Calculated properties

[LAK] Mo3S4 [R-3] (remark: doubtful: it includes the strain energy of another functional's geometry): formation energy per atom = -0.79 eV per atom
[PBEsol] MgNi4Sb2 [R-3m]: formation energy per atom = -0.13 eV per atom
[LDA] AuTlBr4 [C2/m] (remark: doubtful: it includes the strain energy of another functional's geometry): formation energy per atom = -0.61 eV per atom
[rev-vdW-DF2] BaIn2O4 [R-3m]: formation energy per atom = -1.98 eV per atom
[LDA] MnFe8Ni3 [Pmmm] (remark: doubtful: it includes the strain energy of another functional's geometry): formation energy per atom = 0.13 eV per atom
[rSCAN] NbNi2Si [Fm-3m]: formation energy per atom = -0.35 eV per atom
[SOGGA11] ThBi [P6_3/mmc]: formation energy per atom = -0.51 eV per atom
[PET-OMat-S (machine-learned potential)] HgMg3S3Te [R3m]: formation energy per atom = -1.00 eV per atom
[LDA] CsKI2O6 [Pm] (remark: doubtful: it includes the strain energy of another functional's geometry): formation energy per atom = -1.30 eV per atom
[SCAN+rVV10] Zr2TiSe6 [P-31m]: formation energy per atom = -1.43 eV per atom
[r²SCAN+rVV10] Si2H2Cl4 [P2_1/c]: formation energy per atom = -0.91 eV per atom
[r²SCAN+rVV10] TaCuAl [Imma]: formation energy per atom = -0.32 eV per atom
[SevenNet-0 (machine-learned potential)] Sc2GeO4 [Fd-3m]: formation energy per atom = -2.71 eV per atom
[HSE06] lanthanum diantimonide [P4/nmm] (remark: doubtful: it includes the strain energy of another functional's geometry): formation energy per atom = -0.88 eV per atom; vs experiment: LaSb2 (Cmce): formation enthalpy -276 kJ/mol (300 K, direct-reaction isoperibol calorimetry)
[PBEsol] GaAlSb2 [Cm]: formation energy per atom = -0.10 eV per atom
[r²SCAN] Sn3In2Se3Te3 [C2/m]: formation energy per atom = -0.35 eV per atom